Calculated properties

CdPb2S3 (Immm), +0.8% biaxial strain in the (001) plane
functional: GW (G0W0@r2SCAN)
theoretical smallest direct gap: 1.879 eV

trigonal CsRbTeF<sub>6</sub> (P3), -1% biaxial strain in the (0001) plane
functional: DFT (r2SCAN)
theoretical smallest direct gap: 5.206 eV

trigonal Ga<sub>2</sub>AlPSb<sub>2</sub> (P3m1), +1% biaxial strain in the (10-10) plane
functional: HISS
remark: doubtful
theoretical smallest direct gap: 0.332 eV

monoclinic V<sub>2</sub>O<sub>5</sub> (C2/m)
functional: hybrid DFT (HSE06)
theoretical smallest direct gap: 2.358 eV
observed: V2O5 (Pmmn): smallest direct gap 2.3 eV (powder, diffuse reflectance)

monoclinic CaZn<sub>2</sub>Ga<sub>2</sub>N<sub>4</sub> (Cm)
functional: evGW@r2SCAN
theoretical smallest direct gap: 2.482 eV

monoclinic TaNO (C2/m)
functional: hybrid DFT (HSE06)
theoretical smallest direct gap: 3.659 eV
observed: smallest direct gap 2.59 eV (powder, optical)

rhombohedral MgZn<sub>2</sub>Al<sub>2</sub>O<sub>6</sub> (R3m)
functional: optB88-vdW
theoretical smallest direct gap: 2.382 eV

Ag2Sc2S3Se (C2), +2% biaxial strain in the (001) plane, other dimensions held
functional: PBEsol0
theoretical smallest direct gap: 3.783 eV

tetragonal In<sub>2</sub>CdF<sub>4</sub> (I4/mmm), +1.2% biaxial strain in the (001) plane
functional: r2SCAN+rVV10
theoretical smallest direct gap: 1.358 eV

CsRbHCl (R3m), +1.6% biaxial strain in the (0001) plane, other dimensions held
functional: hybrid DFT (HSE06)
theoretical smallest direct gap: 4.466 eV
energy relative to the unstrained cell: 1.413 meV/atom
mean in-plane stress, positive in tension: 0.387 GPa

trigonal ZnAl<sub>2</sub>SnO<sub>6</sub> (P-3m1), +2.4% biaxial strain in the (0001) plane, other dimensions held
functional: HSE06+D3(BJ)
theoretical smallest direct gap: 0.402 eV

SeO2 (Pmc21)
functional: DD-r2SCANH
theoretical smallest direct gap: 6.708 eV

monoclinic Ag<sub>2</sub>ZnSiS<sub>3</sub>Se (Cm)
functional: DSH
theoretical smallest direct gap: 2.410 eV

tetragonal CdZn<sub>2</sub>S<sub>3</sub> (I-4m2), -1.5% biaxial strain in the (001) plane
functional: DFT (r2SCAN)
theoretical smallest direct gap: 2.118 eV

LiBaBi (P63/mmc), on the lattice of LiBaSb
functional: GW (G0W0@HSE06)
theoretical smallest direct gap: 1.374 eV

trigonal ordered Hf<sub>0.5</sub>Zr<sub>0.5</sub>S<sub>0.75</sub>Se<sub>1.25</sub> (P3m1), +1.5% biaxial strain in the (0001) plane
functional: HSE06+D3(BJ)
theoretical smallest direct gap: 1.686 eV
energy relative to the unstrained cell: 5.002 meV/atom
mean in-plane stress, positive in tension: 2.287 GPa